rock salt SrS | GW (G0W0@PBEsol) | calculated band gap Eg: 3.76 eV; vs expt.: band gap 4.1 eV
B3As2Bi [P3m1], on the lattice of B3As2Sb | optB86b-vdW | calculated smallest direct gap: 0.815 eV
B3 BeTe, -2% axial strain in the [111] direction | CHGNet 0.3.0 (machine-learned potential) | volume: 22.3 Å³/atom
La2O2Te [I4/mmm, #139], under biaxial strain of +3% in the (001) plane | HSE06@PBE | calculated band gap Eg: 2.98 eV
InGaN2 [P-4m2] | PBEsol on HSE06 bands with spin–orbit coupling | 300 K electron mobility averaged over x, y and z: 2921 cm2/V·s | μn (⊥ c, T = 300 K): 3017 cm2/V·s | c-axis electron mobility at room temperature: 2730 cm2/V·s | μn (∥ strain plane, avg., 300 K): 2873 cm2/V·s | electron mobility μ⊥ (perpendicular to the strained plane, T = 300 K): 3017 cm2/V·s | isotropically averaged hole mobility (T = 300 K): 119.8 cm2/V·s
zinc-blende GaP [F-43m] | DFT-PBEsol (remark: without LO-TO splitting) | highest phonon wavenumber at q = 0 (without LO–TO splitting): 357 1/cm; vs expt.: highest zone-centre phonon 364.8 cm⁻¹ (far-infrared ellipsometry)
VH2 [Fm-3m], on the lattice of NbH2 | DFT-PBEsol | density of states N(E) averaged over approximately EF ± 0.2 eV: 0.651 states/eV per atom | Fermi velocity averaged over the Fermi surface: 2.681 10⁵ m/s | highest spin magnetic moment among all atomic sites: 0.000 Bohr magnetons | ħω_p (directional average): 4.159 eV | (ρλ)_avg over directions: 8.451 10⁻¹⁶ Ω m²
CdAg2 [R-3m, #166] | DFT-PBEsol | 300 K lattice-scattering resistivity in the basal plane: 4.025 μΩ-cm | phonon-limited resistivity along the c axis at room temperature: 3.333 μΩ-cm | electron-phonon coupling strength λ: 0.226 | mean free path of electrons at room temperature: 28.46 nm